DFT results

1. hexagonal diamond Si in P63/mmc: PBEsol volume 20.1 Å^3/atom [observed: Si (Fd-3m): volume = 20.02 Å³/atom (300 K, diffraction)]
2. As₆Ga₅In in P3m1: MACE-MPA-0+D3(BJ) (machine-learned potential) G_VRH 30.40 GPa, Young's modulus E in the Hill approximation 79.52 GPa, single-crystal elastic constant C11 110.5 GPa, single-crystal elastic constant C12 53.47 GPa, single-crystal elastic constant C13 36.64 GPa, single-crystal elastic constant C33 148.0 GPa
3. CoRhO4 in P2/m: HSE06+D3(BJ) total magnetic moment per atom 0.33 μB per atom
4. ordered Sc₀.₇₅In₀.₂₅N in Pmmm, +1.2% (010) biaxial strain: PBEsol on HSE06 bands+SOC isotropic average of the electron mobility at room temperature 323.1 cm2/V·s, electron mobility at room temperature averaged over directions in the strained plane 436.8 cm2/V·s, electron drift mobility at room temperature, perpendicular to the strain plane 95.75 cm2/V·s, hole mobility at room temperature averaged over x, y and z 148.1 cm2/V·s, mean μp within the strained plane at room temperature 123.3 cm2/V·s
5. Co₃CuTa₂ in R3̄m: SG4 calculated energy gap 0.00 eV
6. Cr2InB2 in Cmmm, +3% uniaxial strain along [010]: r2SCAN volume 10.9 Å^3/atom
7. Nb₃Rh in Pm3̄n: RPA@r2SCAN formation energy -0.29 eV/atom
8. Co₃FeNi₂ in P2/m: PET-OMat-S (machine-learned potential) incompressibility 175 GPa